Computed values

NaInO2 (R-3m) / PET-OMat-S (machine-learned potential) / volume: 12.9 Å³ per atom
hexagonal Ag1 Ge1 Li1 (P63/mmc) / PBE+D3(BJ) / energy of formation: -0.20 eV per atom
hexagonal Nb1 P1 (P-6m2) / GGA-PBEsol / density of states within about 0.2 eV of the Fermi level: 0.253 states/eV per atom / mean Fermi velocity: 3.195 10⁵ m/s / Drude plasma energy (mean over directions): 2.274 eV / Drude plasma energy (in the basal plane): 1.999 eV / Drude plasma energy (along c): 2.742 eV / resistivity times mean free path, ρλ (mean over directions): 38.99 10⁻¹⁶ Ω m²
ZrGeSb (P4/nmm) / GGA-PBEsol / density: 7.687 g/cm³ / mean distance to the nearest neighbour: 2.826 Å / lattice constant a: 3.788 Å / lattice constant c: 8.597 Å / mean distance from the Zr site to its 9 nearest neighbours: 2.922 Å
rock-salt ZrN (Fm-3m), -1.5% biaxial strain in the (001) plane / GGA-PBE / volume: 11.8 Å³ per atom [measured: unstrained ZrN (Fm-3m): volume = 11.99 Å³/atom (diffraction)]
tetragonal Bi2 O2 Se1 (I4/mmm), (001)-plane biaxial strain: +2.25% / r2SCAN meta-GGA / hole mass (harmonic mean over directions): 0.535 m_e [measured: unstrained Bi2 O2 Se1 (I4/mmm): hole mass = 0.3 m_e (single crystal, transverse, ARPES)]
graphite (C) (P63/mmc), (0001)-plane biaxial strain: +1% / rev-vdW-DF2 / lattice constant a: 2.493 Å / lattice constant c: 6.632 Å / density: 2.235 g/cm³ / mean distance to the nearest neighbour: 1.439 Å / shortest distance from C to its first shell of neighbours: 1.439 Å / longest distance from C to its first shell of neighbours: 1.439 Å [measured: unstrained C (hexagonal, P63/mmc): a = 2.46, c = 6.7 Å; unstrained C (lonsdaleite, P63/mmc): density = 3.51 g/cm³]
hexagonal B1 N1 (P-6m2), (0001)-plane biaxial strain: +1.5% / PBE0@PBE / calculated band gap: 6.28 eV [measured: unstrained B1 N1 (P-6m2): optical gap = 6.04 eV (deep-UV cryogenic micro-photoluminescence of the exciton)]
beta-Sn, (001)-plane biaxial strain: -0.8% / PBEsol+SOC / density of states within about 0.2 eV of the Fermi level: 0.453 states/eV per atom / mean Fermi velocity: 12.84 10⁵ m/s
Lu (P63/mmc), at 1 GPa / PET-OMAD-S (machine-learned potential) / volume: 26.5 Å³ per atom [measured: Lu (P63/mmc) at ambient pressure: volume = 29.69 Å³/atom (diffraction)]
cubic Hg1 Y1 (Pm-3m) / r2SCAN meta-GGA / density of states within about 0.2 eV of the Fermi level: 0.791 states/eV per atom / mean Fermi velocity: 4.654 10⁵ m/s
tetragonal As2 Ca1 Ni2 (I4/mmm) / PET-OMAD-S (machine-learned potential) / shear modulus (Hill average): 36.02 GPa / Young's modulus (Hill average): 95.65 GPa / elastic constant C11: 170.7 GPa / elastic constant C12: 39.06 GPa / elastic constant C13: 69.61 GPa / elastic constant C33: 135.0 GPa
Ag2InGaTe4 (I-4) / DFT-LDA / calculated band gap: 0.19 eV [measured: AgGa0.5In0.5Te2 (alloy, I-42d): band gap = 1.12 eV (film, 295 K, optical absorption edge)]
rhombohedral Ge1 N1 Na1 O1 (R3m) / GGA-PBEsol / calculated band gap: 0.40 eV
Y2ScInN4 (R-3m) / GGA-PBEsol / volume: 13.1 Å³ per atom
TiMoSiC (P63mc) / GGA-PBE / density of states within about 0.2 eV of the Fermi level: 0.379 states/eV per atom
cubic Cd1 O1 (Fm-3m), (111)-plane biaxial strain: +0.75% / SevenNet-0 (machine-learned potential) / volume: 13.8 Å³ per atom [measured: unstrained Cd1 O1 (Fm-3m): volume = 12.94 Å³/atom (diffraction)]
cubic Pt6 Sn1 Zn1 (Fm-3m) / GGA-PBEsol / volume: 15.3 Å³ per atom
fluorite CdF2 (Fm-3m) / SCAN / calculated band gap: 3.64 eV [measured: band gap = 8.0 eV (approximate)]
orthorhombic Ca2 Mg1 Pd2 (Immm) / GGA-PBEsol / volume: 22.1 Å³ per atom
tetragonal Ga1 In1 Se4 Zn1 (I-4) / GGA-PBEsol / energy of formation: -0.59 eV per atom
hexagonal Ag1 Au2 Sn1 (P-6m2) / GGA-PBEsol / lowest optical phonon at the zone centre (negative if imaginary): 78.00 cm⁻¹
cubic Bi1 Li2 Na1 (Fm-3m), keeping the NaLi2Sb lattice / GGA-PBEsol / mean distance to the nearest neighbour: 2.933 Å / mean distance from the Bi site to its 8 nearest neighbours: 2.933 Å
alpha-NiS (P63/mmc) / GGA-PBE / volume: 13.4 Å³ per atom [measured: volume = 13.71 Å³/atom (300 K, diffraction)]